First-principles data

In2Ga2AlAs5 (space group R3m), (11-20) surface, 6.2 Å film; DFT (PBEsol); valence band maximum below the vacuum level: 5.06 eV
cotunnite (lead chloride), (010) surface plane, 9.0 Å thick film; DFT (LDA); valence band maximum below the vacuum level: 6.95 eV
sodium bismuth sulfide(11-20) surface (space group R-3m), 12.2 Å thick film; PBE+D3(BJ); valence band maximum below the vacuum level: 4.57 eV
lithium tantalate(100) surface (space group Cmcm), 9.9 Å thick film; DFT (PBEsol); valence band maximum below the vacuum level: 7.67 eV
rutile (titanium dioxide), (110) surface plane, 9.7 Å thick film; DFT (LDA); valence band maximum below the vacuum level: 7.74 eV; vs experiment: ionisation energy = 8.2 eV ((110) face)
B4 zinc oxide(10-10) surface, 11.4 Å thick film; DFT (PBE); valence band maximum below the vacuum level: 5.83 eV; vs experiment: ionisation energy = 7.82 eV ((10-10) face)
Al5P3As2(100) surface (space group Imm2), 7.9 Å thick film; HSE06@PBE; valence band maximum below the vacuum level: 6.06 eV
Sb4SeTe5 (space group P2/m), freestanding sheet, thickness of 2 layers; RPBE+D3; valence band maximum below the vacuum level: 4.51 eV